At the r²SCAN+rVV10 level, Te<sub>3</sub>SeO<sub>12</sub> (R-3) shows a formation energy from the elements of -0.82 eV/atom. According to r²SCANh, Ba2ZnWO6 (Fm-3m) has a formation energy from the elements of -2.70 eV/atom. At the r2SCAN level, HfOH<sub>2</sub> (Pmmn) shows a theoretical energy band gap of 0.00 eV. At the r2SCAN level, Fe2Si (P-3m1) shows a bulk modulus B<sub>0</sub> of 242 GPa. At the r²SCAN+U+rVV10 level, CrSnF<sub>7</sub> (P2<sub>1</sub>/c) shows a theoretical energy band gap of 2.93 eV. According to r2SCAN, Sn<sub>7</sub>Ge<sub>3</sub> (I4/mmm) has a mean atomic volume of 25.7 Å3/atom. At the r²SCAN+rVV10 level, Tl<sub>4</sub>SnS<sub>3</sub> (Cc) shows a mean atomic volume of 27.7 Å3/atom. In experiments on Tl4SnS3 (P4/ncc), the volume is 27.26 Å³/atom (diffraction). According to r²SCAN+rVV10, ZnRh<sub>2</sub>SnO<sub>6</sub> (Cm) has a mean atomic volume of 11.3 Å3/atom. According to r2SCAN, CaAgTe<sub>2</sub> (P2<sub>1</sub>/c) has a formation energy from the elements of -0.89 eV/atom. According to r²SCAN+U, Ni3Mn2GeO8 (R3m) has a mean atomic volume of 10.3 Å3/atom. According to r2SCAN, CuFeTeS (P3m1) has a formation energy from the elements of -0.24 eV/atom. According to r2SCAN, Sc3VFe5 (R-3m) has a theoretical energy band gap of 0.00 eV.